DFT results

monoclinic AgAuTe (C2/m, #12), cobalt on the silver site (Co(Ag)), 1/8 substitution by DFT-PBEsol => cell parameter a 7.366 Å, unit cell dimension b 5.825 Å, c 6.216 Å, doped-site bond distance d_avg, averaged over the 8 nearest neighbours 2.784 Å, change in average atomic volume -6.096 %
SnGeSi (P-3m1), neutral Sn-on-Si antisite, 24-atom cell, from the pure elements by DFT-PBEsol => E_f 0.0 eV
monoclinic Cs2KInF4 (Cm, #8) by DFT-r2SCAN => mean interatomic distance between cesium and its 6 nearest neighbouring atoms 2.987 Å, mean interatomic distance between potassium and its 6 nearest neighbouring atoms 2.966 Å
monoclinic Rh3Pt4Pd (C2/m, #12), silver on the rhodium site (Ag(Rh)) (next to 8 Pt and 4 Rh), 1/12 substitution by DFT-r2SCAN => DOS within ~0.4 eV of EF 1.482 states/eV per atom
HgBi2 (P-3m1), (10-10) surface, 3.9 Å film by DFT-HSE06 => calculated band gap 0.0 eV
monoclinic Hf2Zr2VN5 (100) (C2/m, #12), 13.7 Å slab by DFT-HSE06 (remark: doubtful: it includes the strain energy of another functional's geometry) => specific surface energy 2.9 J/m²
HfGeO4 (P21/c) by SevenNet-l3i5 (machine-learned potential) => volume 11 Å³/atom; vs measured: HfGeO4 (I41/a): volume 10.34 Å³/atom (diffraction)
cubic Sr3CaSe4 (Pm-3m, #221) by DFT-PBEsol => electron band mass 0.37 m0